Relaxed structures from a DFT study of interstitial Fe in CdS (F-43m)

They can include metastable forms and reference structures, such as a clean host or a free molecule. Learned potentials proposed many of the starting structures, and made any amorphous part.

A periodic cell (Cd64FeS64, charge +1, atomic moments summing to 2.9 μB), relaxed in r2SCAN with forces of up to 0.10 eV/Å left:
129
Lattice="-11.755 0 11.755 0 11.755 11.755 -11.755 11.755 0" pbc="T T T"
Cd -0.032 0.033 0.029
Cd -8.839 8.839 0.085
Cd -2.954 0.029 2.937
Cd -0.027 2.957 2.937
Cd -8.818 5.876 2.947
Cd -11.772 8.832 2.945
Cd -5.876 8.819 2.948
Cd -8.833 11.772 2.947
S -4.416 4.417 4.391
S -7.35 7.349 4.404
S -10.297 10.294 4.407
S -13.241 13.241 4.407
Cd -5.847 0.057 5.793
Cd -8.818 2.95 5.878
Cd -2.955 2.957 5.867
Cd -11.753 5.879 5.876
Cd -5.881 5.883 5.868
Cd -14.673 8.822 5.859
Cd -8.823 8.823 5.871
Cd -2.951 8.819 5.879
Cd -11.767 11.768 5.864
Cd -5.882 11.753 5.877
Cd -8.824 14.676 5.86
S -7.347 4.411 7.339
S -10.288 7.35 7.342
S -4.412 7.346 7.34
S -13.227 10.292 7.337
S -7.353 10.287 7.343
S -16.176 13.223 7.331
S -10.293 13.228 7.337
S -13.224 16.177 7.329
Cd -11.757 2.935 8.824
Cd -5.881 2.95 8.807
Cd -14.664 5.852 8.818
Cd -8.821 5.882 8.809
Cd -2.951 5.88 8.807
Cd -17.429 8.822 8.829
Cd -11.757 8.821 8.806
Cd -5.882 8.821 8.811
Cd -14.681 11.775 8.797
Cd -8.822 11.759 8.807
Cd -2.938 11.759 8.826
Cd -11.773 14.687 8.796
Cd -5.855 14.666 8.819
Cd -8.82 17.436 8.832
Cd -8.845 0.079 8.873
Cd -0.087 8.846 8.881
S -10.289 4.407 10.282
S -13.223 7.344 10.279
S -7.348 7.346 10.279
S -16.111 10.319 10.327
S -10.289 10.287 10.277
S -4.409 10.287 10.283
S -19.091 13.248 10.309
S -13.23 13.232 10.276
S -7.346 13.223 10.28
S -10.319 16.114 10.326
S -16.158 16.155 10.273
S -13.253 19.087 10.312
Cd -11.761 5.872 11.743
Cd -5.876 5.874 11.736
Cd -8.818 8.819 11.739
Cd -11.759 11.761 11.733
Cd -5.872 11.762 11.744
Cd -8.832 2.947 11.762
Cd -14.72 2.966 11.754
Cd -14.666 8.803 11.771
Cd -2.95 8.831 11.765
Cd -17.634 11.767 11.772
Cd -14.697 14.697 11.758
Cd -8.803 14.67 11.771
Cd -11.768 17.634 11.773
S -13.241 4.422 13.22
S -10.288 7.341 13.207
S -16.199 7.351 13.189
S -19.099 10.302 13.245
S -13.223 10.296 13.217
S -7.342 10.287 13.207
S -22.058 13.242 13.237
S -16.154 13.223 13.234
S -10.297 13.224 13.216
S -4.422 13.24 13.22
S -19.083 16.143 13.208
S -13.225 16.152 13.234
S -7.35 16.2 13.187
S -16.147 19.079 13.208
S -10.303 19.097 13.243
S -13.243 22.056 13.236
Cd -8.823 5.844 14.631
Cd -11.771 8.806 14.649
Cd -5.843 8.822 14.63
Cd -8.807 11.775 14.647
Cd -14.728 5.891 14.663
Cd -14.689 11.757 14.703
Cd -17.62 14.694 14.702
Cd -11.759 14.687 14.703
Cd -5.888 14.732 14.662
Cd -14.695 17.619 14.703
S -13.245 7.361 16.136
S -10.311 10.312 16.1
S -7.36 13.244 16.134
S -19.044 19.043 16.065
S -16.162 10.283 16.163
S -19.1 13.222 16.16
S -13.21 13.207 16.176
S -22.035 16.169 16.153
S -16.16 16.156 16.178
S -10.284 16.159 16.161
S -13.223 19.096 16.158
S -16.168 22.032 16.151
Cd -8.784 8.805 17.331
Cd -11.808 5.854 17.551
Cd -14.686 14.683 17.632
Cd -17.631 17.63 17.64
Cd -11.747 11.744 17.651
S -13.23 10.284 19.103
S -16.154 13.212 19.101
S -10.284 13.225 19.101
S -19.077 16.12 19.081
S -13.212 16.149 19.098
S -16.119 19.072 19.079
S -22.082 19.049 19.207
S -19.05 22.069 19.201
Fe -20.431 20.411 19.925
S -19.205 19.208 21.922
S -16.19 16.189 22.034
S -13.243 13.241 22.052
S -22.048 22.045 22.068
Cd -17.682 17.686 23.446

A periodic cell (Cd64FeS64, charge +3, atomic moments summing to 4.5 μB), relaxed in r2SCAN:
129
Lattice="-11.755 0 11.755 0 11.755 11.755 -11.755 11.755 0" pbc="T T T"
Cd -5.791 5.809 0.087
Cd -0.16 0.182 0.159
Cd -8.826 8.829 0.263
Cd -2.937 0.013 2.937
Cd -5.878 2.971 2.922
Cd -8.819 5.877 2.988
Cd -11.765 8.827 2.989
Cd -5.872 8.823 2.986
Cd -8.821 11.771 2.988
S -4.409 4.421 4.41
S -7.353 7.357 4.418
S -10.287 10.291 4.418
S -13.224 13.237 4.409
Cd -5.708 0.193 5.708
Cd -0.089 5.808 5.789
Cd -8.817 2.998 5.871
Cd -2.922 2.971 5.879
Cd -11.752 5.894 5.882
Cd -5.882 5.894 5.882
Cd -14.646 8.828 5.87
Cd -8.819 8.826 5.896
Cd -2.986 8.823 5.871
Cd -11.754 11.768 5.88
Cd -5.888 11.756 5.887
Cd -8.818 14.658 5.869
S -10.288 7.351 7.345
S -13.216 10.291 7.347
S -7.348 10.291 7.349
S -7.35 4.423 7.351
S -4.416 7.357 7.354
S -16.153 13.245 7.378
S -10.283 13.225 7.351
S -13.208 16.19 7.379
Cd -8.818 0.267 8.816
Cd -11.763 2.998 8.815
Cd -5.872 2.997 8.818
Cd -14.647 5.878 8.813
Cd -8.816 5.906 8.816
Cd -2.988 5.877 8.821
Cd -17.373 8.83 8.808
Cd -11.738 8.827 8.814
Cd -5.895 8.826 8.819
Cd -0.264 8.829 8.826
Cd -8.817 11.749 8.817
Cd -14.646 11.77 8.814
Cd -2.988 11.771 8.82
Cd -11.765 14.656 8.817
Cd -5.869 14.658 8.818
Cd -8.819 17.378 8.817
S -10.282 4.424 10.282
S -13.216 7.357 10.28
S -7.345 7.351 10.289
S -16.126 10.328 10.319
S -10.285 10.292 10.286
S -4.417 10.291 10.287
S -13.227 13.231 10.303
S -7.35 13.226 10.284
S -19.068 13.268 10.321
S -10.323 16.131 10.325
S -16.162 16.166 10.307
S -13.265 19.074 10.326
Cd -8.814 8.827 11.737
Cd -11.746 11.756 11.747
Cd -14.708 2.969 11.754
Cd -8.817 2.998 11.762
Cd -11.751 5.894 11.75
Cd -5.882 5.894 11.752
Cd -14.648 8.823 11.762
Cd -2.989 8.827 11.765
Cd -17.616 11.78 11.773
Cd -5.879 11.768 11.753
Cd -14.696 14.696 11.768
Cd -8.816 14.657 11.765
Cd -11.779 17.619 11.779
S -13.223 4.422 13.223
S -16.171 7.384 13.217
S -10.28 7.358 13.216
S -13.225 10.309 13.225
S -7.347 10.292 13.216
S -22.011 13.243 13.233
S -16.158 13.232 13.232
S -10.302 13.232 13.227
S -4.408 13.237 13.224
S -19.082 16.166 13.228
S -13.233 16.158 13.233
S -7.377 16.191 13.208
S -16.16 19.092 13.231
S -13.222 22.021 13.223
S -19.07 10.328 13.263
S -10.325 19.073 13.266
Cd -8.815 5.878 14.646
Cd -11.762 8.824 14.647
Cd -5.87 8.828 14.646
Cd -8.813 11.77 14.646
Cd -11.755 2.969 14.708
Cd -14.694 5.891 14.694
Cd -14.695 11.768 14.694
Cd -17.622 14.697 14.694
Cd -11.768 14.697 14.695
Cd -14.695 17.625 14.695
S -10.319 10.329 16.125
S -19.064 19.075 16.124
S -13.217 7.384 16.171
S -16.164 10.309 16.164
S -19.087 13.232 16.163
S -13.232 13.232 16.157
S -7.377 13.245 16.153
S -22.012 16.189 16.18
S -16.158 16.159 16.157
S -10.306 16.166 16.162
S -13.23 19.092 16.16
S -16.163 22.023 16.163
Cd -8.809 8.83 17.373
Cd -11.774 11.781 17.614
Cd -14.695 14.697 17.62
Cd -17.612 17.62 17.611
S -13.263 10.328 19.069
S -16.162 13.232 19.087
S -10.321 13.269 19.067
S -19.066 16.132 19.066
S -13.228 16.166 19.081
S -16.124 19.074 19.064
S -21.917 19.23 19.229
S -19.241 21.906 19.241
Fe -20.574 20.566 20.574
S -19.229 19.23 21.916
S -21.907 21.907 21.907
S -13.233 13.243 22.011
S -16.179 16.19 22.011

A periodic cell (Cd27FeS27, charge +2, atomic moments summing to 3.7 μB), relaxed in r2SCAN:
55
Lattice="-8.8163 0 8.8163 0 8.8163 8.8163 -8.8163 8.8163 0" pbc="T T T"
Cd -8.799 5.907 2.929
Cd -11.711 8.812 2.932
Cd -5.82 2.979 2.963
S -4.369 4.433 4.422
S -7.308 7.339 4.388
S -10.282 10.31 4.386
Cd -8.858 8.772 5.729
Cd -8.79 2.951 5.897
Cd -2.927 2.953 5.857
Cd -5.859 5.888 5.857
Cd -14.646 8.808 5.908
S -7.299 4.408 7.33
S -10.28 7.322 7.301
S -4.362 7.32 7.321
S -13.188 10.303 7.338
S -10.291 13.25 7.317
S -7.416 10.195 7.413
Cd -8.863 5.755 8.74
Cd -5.878 2.92 8.796
Cd -11.707 2.954 8.795
Cd -14.649 5.906 8.805
Cd -17.608 8.823 8.807
Cd -11.832 8.763 8.751
Cd -5.603 8.862 8.809
Cd -8.767 12.019 8.814
Cd -11.716 14.721 8.825
Fe -8.542 9.047 9.069
S -7.408 7.412 10.195
S -10.155 10.201 10.211
S -13.208 13.212 10.248
S -10.276 4.404 10.296
S -13.189 7.339 10.295
S -16.143 10.281 10.27
S -4.337 10.335 10.326
S -7.269 13.265 10.324
S -10.256 16.166 10.28
Cd -8.801 2.922 11.715
Cd -14.696 8.813 11.708
Cd -11.736 5.879 11.754
Cd -11.821 11.824 11.817
Cd -14.63 14.64 11.782
Cd -8.771 8.839 12.026
S -13.203 10.238 13.21
S -16.172 13.217 13.204
S -10.243 13.192 13.192
S -13.221 16.162 13.192
S -10.279 7.313 13.255
S -7.255 10.327 13.275
Cd -14.606 11.82 14.588
Cd -11.77 14.649 14.63
Cd -11.708 8.829 14.715
Cd -17.586 14.715 14.719
S -10.253 10.288 16.16
S -13.221 13.196 16.155
S -16.125 16.163 16.17

A periodic cell (Cd64FeS64, charge +1, atomic moments summing to 2.9 μB), relaxed in r2SCAN:
129
Lattice="-11.755 0 11.755 0 11.755 11.755 -11.755 11.755 0" pbc="T T T"
Cd -5.878 5.88 0.002
Cd -0.009 2.934 2.939
Cd -2.939 5.867 2.936
S -4.405 4.393 4.401
S -7.325 7.334 4.386
S -10.295 10.304 4.386
S -13.233 13.22 4.404
Cd -8.795 8.836 5.773
Cd -2.938 2.938 5.877
Cd -11.715 5.923 5.921
Cd -5.863 5.872 5.859
Cd -17.633 11.756 5.898
Cd -11.758 11.764 5.865
Cd -11.756 17.629 5.899
S -7.315 4.364 7.309
S -4.375 7.325 7.317
S -13.266 10.311 7.316
S -7.358 10.273 7.333
S -10.302 13.241 7.331
S -10.198 7.436 7.427
S -16.158 13.228 7.355
S -13.23 16.152 7.357
Cd -5.769 8.85 8.748
Cd -8.824 5.708 8.783
Cd -17.634 8.818 8.829
Cd -11.928 8.805 8.795
Cd -20.569 11.755 8.828
Cd -14.71 11.766 8.832
Cd -8.787 11.844 8.768
Cd -17.621 14.682 8.832
Cd -11.752 14.707 8.825
Cd -14.679 17.634 8.823
Cd -8.815 17.635 8.827
Cd -11.752 20.574 8.825
Fe -8.903 8.72 9.488
S -7.299 7.298 10.167
S -10.336 10.317 10.192
S -10.303 4.375 10.305
S -13.259 7.319 10.309
S -16.163 10.287 10.297
S -4.396 10.288 10.289
S -19.096 13.223 10.295
S -13.219 13.224 10.294
S -7.344 13.228 10.295
S -16.167 16.175 10.293
S -10.287 16.164 10.295
S -13.221 19.099 10.293
Cd -5.877 11.751 11.743
Cd -11.765 5.863 11.754
Cd -20.568 8.82 11.758
Cd -14.713 8.823 11.771
Cd -23.505 11.755 11.756
Cd -17.628 11.761 11.768
Cd -11.803 11.823 11.841
Cd -20.562 14.677 11.769
Cd -14.69 14.71 11.77
Cd -8.815 14.71 11.758
Cd -2.945 14.685 11.76
Cd -17.583 17.607 11.827
Cd -11.752 17.638 11.763
Cd -14.677 20.575 11.756
Cd -8.847 8.807 12.079
S -13.229 4.396 13.222
S -16.16 7.339 13.23
S -19.097 10.287 13.228
S -13.217 10.271 13.238
S -22.043 13.226 13.227
S -16.155 13.232 13.23
S -10.269 13.237 13.25
S -4.416 13.209 13.218
S -19.111 16.172 13.233
S -13.219 16.17 13.238
S -7.343 16.158 13.226
S -16.152 19.119 13.245
S -10.282 19.103 13.228
S -13.225 22.043 13.225
S -10.343 7.28 13.326
S -7.312 10.316 13.299
Cd -17.617 8.827 14.682
Cd -20.56 11.771 14.681
Cd -14.688 11.773 14.704
Cd -8.829 11.773 14.749
Cd -2.943 11.755 14.69
Cd -17.617 14.706 14.702
Cd -11.752 14.724 14.726
Cd -5.874 14.688 14.687
Cd -14.672 17.641 14.723
Cd -8.815 17.629 14.681
Cd -11.759 20.573 14.681
Cd -11.787 8.822 14.76
Cd -20.563 17.592 14.766
Cd -17.616 20.557 14.751
S -13.238 7.322 16.182
S -16.153 10.288 16.161
S -10.288 10.282 16.187
S -19.096 13.233 16.16
S -13.215 13.232 16.174
S -7.332 13.225 16.174
S -22.06 16.138 16.188
S -16.154 16.172 16.175
S -10.277 16.191 16.193
S -19.103 19.094 16.19
S -13.198 19.109 16.191
S -16.16 22.052 16.177
Cd -14.677 8.829 17.625
Cd -17.612 11.778 17.613
Cd -11.76 11.761 17.65
Cd -20.561 14.698 17.637
Cd -14.676 14.713 17.643
Cd -8.826 14.67 17.62
Cd -14.718 20.56 17.625
Cd -17.63 17.624 17.654
Cd -20.573 20.57 17.66
S -13.223 10.283 19.11
S -16.155 13.23 19.102
S -10.283 13.22 19.111
S -19.104 16.158 19.115
S -13.197 16.187 19.11
S -22.043 19.096 19.115
S -16.166 19.1 19.114
S -19.101 22.039 19.115
Cd -14.684 11.765 20.567
Cd -17.627 14.696 20.571
Cd -11.772 14.671 20.569
Cd -14.72 17.609 20.57
S -13.228 13.218 22.048
S -19.101 19.1 22.048
S -22.038 22.039 22.047
S -16.17 16.151 22.051

A periodic cell (Cd64FeS64, charge +1, atomic moments summing to 2.9 μB), relaxed in r2SCAN:
129
Lattice="-11.755 0 11.755 0 11.755 11.755 -11.755 11.755 0" pbc="T T T"
Cd -2.939 2.938 0.011
Cd -11.758 11.757 0.013
Cd -2.939 0.002 2.943
Cd -5.875 2.939 2.94
Cd -2.937 5.864 2.946
Cd -11.757 8.82 2.943
Cd -5.89 8.8 2.934
Cd -8.834 11.759 2.951
Cd -11.757 14.697 2.951
S -4.411 4.411 4.41
S -7.349 7.338 4.408
S -10.282 10.28 4.415
S -13.224 13.224 4.413
Cd -8.816 2.943 5.878
Cd -2.934 2.952 5.866
Cd -11.75 5.874 5.875
Cd -5.883 5.875 5.879
Cd -8.818 8.807 5.876
Cd -2.929 8.787 5.943
Cd -11.745 11.762 5.867
Cd -5.912 11.762 5.947
Cd -8.832 14.705 5.904
Cd -11.753 17.63 5.898
S -7.352 4.408 7.347
S -10.281 7.335 7.343
S -13.208 10.271 7.328
S -16.178 13.241 7.326
S -4.426 7.331 7.368
S -7.362 10.261 7.368
S -10.298 13.223 7.365
S -13.227 16.155 7.362
Cd -14.692 11.759 8.714
Cd -11.754 2.94 8.839
Cd -5.884 2.946 8.808
Cd -8.816 5.876 8.819
Cd -2.929 5.894 8.817
Cd -17.625 8.833 8.827
Cd -11.747 8.807 8.801
Cd -5.879 8.814 8.84
Cd -8.799 11.768 8.811
Cd -2.94 11.755 8.843
Cd -11.772 14.686 8.834
Cd -5.885 14.701 8.836
Cd -8.82 17.637 8.828
Cd -11.751 20.569 8.838
S -10.28 4.411 10.297
S -13.201 7.31 10.255
S -7.354 7.338 10.297
S -16.117 10.336 10.314
S -10.25 10.259 10.255
S -4.41 10.281 10.3
S -19.133 13.244 10.266
S -13.28 13.174 10.328
S -7.346 13.222 10.296
S -16.186 16.193 10.266
S -10.296 16.154 10.291
S -13.225 19.101 10.299
Cd -14.716 8.687 11.704
Cd -17.761 11.732 11.722
Cd -11.615 11.777 11.708
Cd -14.671 14.834 11.727
Cd -8.832 2.944 11.77
Cd -11.751 5.866 11.767
Cd -5.882 5.895 11.771
Cd -8.803 8.812 11.768
Cd -5.875 11.757 11.766
Cd -8.8 14.71 11.753
Cd -5.891 17.62 11.752
Cd -11.739 17.651 11.756
Cd -14.694 20.575 11.768
Cd -8.831 20.56 11.756
Fe -14.683 11.76 12.438
S -13.177 10.239 13.107
S -16.209 13.272 13.133
S -13.222 4.405 13.233
S -16.174 7.327 13.235
S -10.297 7.357 13.233
S -19.123 10.271 13.244
S -7.344 10.282 13.233
S -22.043 13.226 13.237
S -10.263 13.236 13.238
S -4.407 13.223 13.232
S -19.104 16.163 13.235
S -13.208 16.188 13.247
S -7.347 16.163 13.233
S -16.166 19.104 13.237
S -10.283 19.1 13.237
S -13.224 22.04 13.234
Cd -8.826 5.889 14.711
Cd -8.797 11.755 14.701
Cd -11.754 14.691 14.691
Cd -8.822 17.626 14.7
Cd -14.696 17.655 14.707
Cd -17.634 20.575 14.707
Cd -11.721 8.785 14.765
Cd -17.697 14.759 14.787
Cd -14.739 11.777 15.028
S -13.239 7.346 16.178
S -10.285 10.301 16.176
S -19.109 13.21 16.188
S -7.348 13.229 16.166
S -22.043 16.165 16.175
S -16.149 16.169 16.186
S -10.29 16.152 16.161
S -19.105 19.103 16.174
S -13.218 19.1 16.171
S -16.163 22.04 16.169
S -16.222 10.229 16.258
S -13.185 13.266 16.253
Cd -5.887 11.754 17.622
Cd -14.698 20.566 17.623
Cd -11.73 11.745 17.694
Cd -14.706 14.721 17.699
Cd -17.642 17.648 17.656
Cd -20.569 20.571 17.651
S -13.224 10.282 19.128
S -16.167 13.222 19.128
S -10.276 13.238 19.12
S -19.103 16.164 19.115
S -13.207 16.17 19.12
S -22.043 19.104 19.114
S -16.162 19.112 19.116
S -19.097 22.044 19.113
Cd -8.833 11.747 20.57
Cd -14.706 17.615 20.564
S -19.093 19.111 22.044
S -13.223 13.224 22.055
S -16.162 16.16 22.051
S -22.042 22.041 22.054

A periodic cell (Cd27FeS27, charge +1, atomic moments summing to 2.9 μB), relaxed in r2SCAN with forces of up to 0.25 eV/Å left:
55
Lattice="-8.8163 0 8.8163 0 8.8163 8.8163 -8.8163 8.8163 0" pbc="T T T"
Cd -3.157 5.886 2.949
Cd -8.827 5.866 2.966
Cd -5.902 8.807 2.979
Cd -8.861 11.524 2.968
S -4.46 4.366 4.447
S -7.36 7.328 4.435
S -10.36 10.206 4.46
Cd -5.898 5.882 5.91
Cd -8.826 8.792 5.905
Cd -2.943 8.864 5.941
Cd -11.807 11.722 5.899
Cd -5.795 11.718 5.96
Cd -8.922 14.683 6.142
S -10.33 7.344 7.349
S -4.378 7.329 7.342
S -7.359 10.293 7.339
S -7.362 4.385 7.351
S -13.285 10.25 7.354
S -10.378 13.145 7.438
Cd -8.81 5.912 8.743
Cd -5.903 2.931 8.821
Cd -11.796 8.821 8.81
Cd -5.824 8.87 8.774
Cd -5.92 14.657 8.843
Cd -8.85 17.604 8.847
Cd -11.717 2.982 8.88
Cd -8.825 11.728 8.853
Cd -11.799 14.685 8.883
S -7.331 7.38 10.219
S -13.294 7.361 10.261
S -16.163 10.233 10.28
S -10.333 10.271 10.28
S -4.381 10.301 10.301
S -13.257 13.185 10.3
S -7.371 13.193 10.314
S -10.304 16.136 10.317
S -10.196 4.507 10.41
Cd -5.872 5.914 11.693
Cd -8.799 8.866 11.689
Cd -5.904 11.728 11.765
Cd -11.761 11.762 11.763
Cd -11.808 17.581 11.767
Fe -8.98 5.519 12.348
S -10.302 7.312 13.137
S -13.213 10.261 13.236
S -7.376 10.259 13.231
S -16.124 13.148 13.167
S -10.306 13.21 13.239
S -13.274 16.128 13.24
Cd -5.919 8.796 14.692
Cd -8.828 11.759 14.684
Cd -11.771 14.696 14.685
S -10.273 10.302 16.208
S -13.197 13.228 16.214
S -16.176 16.148 16.204

A periodic cell (Cd27FeS27, charge +3, net moment 5 μB), relaxed in HSE06:
55
Lattice="-8.8163 0 8.8163 0 8.8163 8.8163 -8.8163 8.8163 0" pbc="T T T"
Cd -0.103 0.127 0.104
Cd -2.852 2.864 0.058
Cd -5.877 5.871 0.249
Cd -2.791 0.142 2.795
Cd -0.06 2.86 2.852
Cd -5.862 2.952 2.956
Cd -8.782 5.873 2.952
Cd -2.949 5.853 2.953
Cd -5.869 8.776 2.953
S -4.397 4.388 4.404
S -7.329 7.321 4.404
S -10.256 10.278 4.431
Cd -5.868 0.235 5.869
Cd -8.776 2.953 5.865
Cd -2.953 2.951 5.869
Cd -11.489 5.871 5.859
Cd -5.863 5.865 5.866
Cd -0.248 5.87 5.879
Cd -8.779 8.775 5.865
Cd -2.95 8.777 5.87
Cd -5.87 11.477 5.869
S -7.327 4.388 7.331
S -4.397 7.322 7.333
S -10.246 7.351 7.369
S -7.363 10.234 7.37
S -13.181 10.285 7.369
S -10.298 13.174 7.372
Cd -5.865 2.953 8.78
Cd -8.776 5.854 8.779
Cd -2.95 5.873 8.786
Cd -11.728 8.814 8.821
Cd -5.859 8.774 8.783
Cd -8.817 11.727 8.821
S -7.365 7.353 10.249
S -10.271 4.413 10.274
S -13.18 7.351 10.304
S -16.118 10.275 10.288
S -10.275 10.264 10.277
S -4.424 10.279 10.261
S -13.182 13.178 10.253
S -7.365 13.174 10.304
S -10.268 16.128 10.274
Cd -5.86 5.869 11.494
Cd -8.82 8.816 11.727
Cd -11.732 11.729 11.732
S -10.299 7.353 13.182
S -13.184 10.238 13.187
S -7.364 10.286 13.182
S -10.249 13.176 13.184
S -16.023 13.325 13.349
S -13.348 16.002 13.353
Fe -14.683 14.666 14.688
S -13.344 13.325 16.026
S -16.022 16.006 16.026
S -10.283 10.277 16.121

A periodic cell (Cd27FeS27, charge +2, net moment 4 μB), relaxed in HSE06:
55
Lattice="-8.8163 0 8.8163 0 8.8163 8.8163 -8.8163 8.8163 0" pbc="T T T"
Cd -0.046 0.055 0.046
Cd -2.892 2.898 0.023
Cd -5.875 5.868 0.183
Cd -2.853 0.064 2.857
Cd -5.855 2.942 2.944
Cd -0.028 2.894 2.892
Cd -8.784 5.871 2.94
Cd -2.945 5.859 2.938
Cd -5.875 8.794 2.942
S -4.394 4.389 4.401
S -7.331 7.325 4.4
S -10.265 10.269 4.415
Cd -5.866 0.18 5.868
Cd -8.783 2.94 5.873
Cd -2.945 2.937 5.862
Cd -11.529 5.865 5.867
Cd -5.86 5.87 5.863
Cd -0.208 5.866 5.873
Cd -8.787 8.787 5.862
Cd -2.942 8.796 5.872
Cd -5.869 11.548 5.871
S -7.328 4.394 7.331
S -4.392 7.324 7.333
S -10.242 7.349 7.369
S -7.353 10.238 7.364
S -13.191 10.286 7.365
S -10.301 13.174 7.366
Cd -5.874 2.945 8.791
Cd -8.784 5.853 8.796
Cd -2.943 5.871 8.795
Cd -11.734 8.814 8.818
Cd -5.854 8.784 8.792
Cd -8.81 11.729 8.816
S -10.274 4.401 10.277
S -7.354 7.349 10.257
S -13.193 7.351 10.297
S -16.138 10.272 10.281
S -10.274 10.266 10.277
S -4.408 10.27 10.269
S -13.191 13.181 10.257
S -7.354 13.176 10.298
S -10.268 16.13 10.274
Cd -5.862 5.866 11.558
Cd -8.813 8.816 11.732
Cd -11.735 11.734 11.736
S -10.303 7.353 13.186
S -13.193 10.246 13.193
S -7.354 10.286 13.188
S -10.243 13.179 13.191
S -16.084 13.278 13.298
S -13.274 16.064 13.294
Fe -14.683 14.698 14.681
S -10.277 10.273 16.139
S -13.284 13.279 16.078
S -16.092 16.067 16.081

A periodic cell (Cd27FeS27, charge +1, net moment 3 μB), relaxed in HSE06 with forces of up to 0.14 eV/Å left:
55
Lattice="-8.8163 0 8.8163 0 8.8163 8.8163 -8.8163 8.8163 0" pbc="T T T"
Cd -0.012 0.018 0.013
Cd -5.888 5.891 0.072
Cd -2.899 0.062 2.863
Cd -0.048 2.917 2.876
Cd -8.797 5.879 2.935
Cd -5.881 8.8 2.939
Cd -5.873 2.947 2.956
Cd -2.945 5.877 2.959
S -4.4 4.393 4.418
S -7.341 7.332 4.412
S -10.284 10.28 4.403
Cd -5.882 0.071 5.93
Cd -8.792 2.914 5.886
Cd -2.94 2.939 5.88
Cd -11.557 5.877 5.895
Cd -5.87 5.873 5.875
Cd -0.077 5.887 5.941
Cd -8.81 8.81 5.858
Cd -2.916 8.796 5.887
Cd -5.874 11.559 5.905
S -7.331 4.386 7.342
S -4.393 7.326 7.343
S -10.239 7.364 7.388
S -7.372 10.231 7.388
S -13.186 10.274 7.372
S -10.284 13.178 7.373
Cd -5.877 2.913 8.79
Cd -8.796 5.85 8.8
Cd -2.912 5.876 8.789
Cd -5.85 8.8 8.8
Cd -11.74 8.816 8.851
Cd -8.815 11.741 8.851
S -13.162 13.157 10.228
S -10.303 4.415 10.269
S -13.21 7.339 10.302
S -7.359 7.355 10.254
S -16.154 10.28 10.292
S -10.264 10.257 10.318
S -4.419 10.3 10.263
S -7.343 13.203 10.299
S -10.283 16.146 10.287
Cd -5.827 5.87 11.48
Cd -8.804 8.804 11.785
Cd -11.736 11.737 11.774
S -10.277 7.325 13.231
S -13.196 10.235 13.215
S -7.328 10.269 13.227
S -10.238 13.187 13.213
S -16.2 13.145 13.341
S -13.154 16.183 13.323
Fe -14.554 14.529 14.084
S -13.291 13.287 16.081
S -10.296 10.291 16.172
S -16.149 16.146 16.176
Cd -11.781 11.791 17.598

A periodic cell (Cd27FeS27, net moment 2 μB), relaxed in HSE06:
55
Lattice="-8.8163 0 8.8163 0 8.8163 8.8163 -8.8163 8.8163 0" pbc="T T T"
Cd -5.849 5.841 0.13
Cd -2.843 0.005 2.845
Cd -5.845 2.927 2.934
Cd -2.926 5.841 2.929
Cd -8.805 5.882 2.955
Cd -5.878 8.8 2.95
S -4.403 4.397 4.408
S -7.348 7.344 4.425
S -10.264 10.272 4.388
Cd -5.837 0.106 5.84
Cd -2.932 2.928 5.849
Cd -0.124 5.839 5.85
Cd -8.796 2.945 5.878
Cd -11.634 5.911 5.898
Cd -5.873 5.877 5.874
Cd -8.818 8.82 5.884
Cd -2.946 8.798 5.879
Cd -5.904 11.633 5.904
S -7.346 4.413 7.349
S -4.421 7.344 7.352
S -10.279 7.382 7.394
S -13.203 10.299 7.355
S -7.389 10.276 7.394
S -10.317 13.194 7.36
Cd -5.877 2.948 8.8
Cd -8.814 5.878 8.816
Cd -2.954 5.882 8.807
Cd -5.88 8.82 8.819
Cd -11.765 8.852 8.854
Cd -8.853 11.77 8.855
S -16.13 10.216 10.226
S -10.222 16.126 10.226
S -10.267 4.375 10.27
S -13.198 7.343 10.316
S -7.39 7.383 10.282
S -10.326 10.32 10.329
S -4.383 10.272 10.267
S -13.234 13.224 10.277
S -7.356 13.193 10.322
Cd -5.899 5.913 11.64
Cd -17.608 11.679 11.674
Cd -8.853 8.853 11.765
Cd -11.8 11.801 11.799
S -10.309 7.342 13.202
S -13.228 10.263 13.234
S -7.349 10.297 13.204
S -16.183 13.221 13.238
S -10.271 13.221 13.236
S -13.21 16.188 13.215
Fe -14.466 14.479 14.477
S -16.019 16.007 16.025
S -10.221 10.215 16.133
S -13.236 13.224 16.189
Cd -17.521 17.523 17.524
Cd -11.672 11.68 17.607

A periodic cell (Cd27FeS27, charge +4), relaxed in HSE06:
55
Lattice="-8.8163 0 8.8163 0 8.8163 8.8163 -8.8163 8.8163 0" pbc="T T T"
Cd -0.162 0.154 0.158
Cd -2.747 2.721 0.209
Cd -5.899 5.912 0.316
Cd -0.211 2.721 2.75
Cd -2.773 0.161 2.777
Cd -5.892 2.979 2.981
Cd -8.79 5.876 2.988
Cd -2.99 5.869 2.99
Cd -5.884 8.787 3.002
S -4.421 4.395 4.429
S -7.347 7.33 4.43
S -10.294 10.265 4.471
Cd -5.902 0.349 5.901
Cd -8.803 2.995 5.879
Cd -2.979 2.978 5.901
Cd -11.477 5.921 5.889
Cd -5.885 5.871 5.887
Cd -0.32 5.911 5.897
Cd -8.773 8.781 5.899
Cd -3.003 8.788 5.88
Cd -5.892 11.507 5.891
S -4.424 7.331 7.349
S -7.35 4.402 7.353
S -10.259 7.389 7.409
S -13.195 10.32 7.412
S -7.38 10.272 7.388
S -10.315 13.196 7.391
Cd -5.882 2.993 8.807
Cd -8.784 5.873 8.787
Cd -2.987 5.875 8.794
Cd -5.891 8.782 8.776
Cd -8.839 11.749 8.844
Cd -11.743 8.845 8.859
S -10.294 4.438 10.296
S -13.192 7.385 10.34
S -7.405 7.393 10.26
S -16.125 10.269 10.295
S -10.301 10.307 10.302
S -4.463 10.267 10.3
S -13.213 13.21 10.29
S -7.383 13.195 10.321
S -10.286 16.112 10.291
Cd -5.89 5.921 11.478
Cd -8.857 8.848 11.742
Cd -11.757 11.759 11.757
S -10.337 7.388 13.191
S -13.213 10.278 13.213
S -7.407 10.323 13.194
S -10.287 13.21 13.213
S -15.929 13.516 13.494
S -13.465 15.986 13.466
Fe -14.718 14.774 14.713
S -13.496 13.52 15.925
S -15.97 15.984 15.971
S -10.292 10.271 16.12
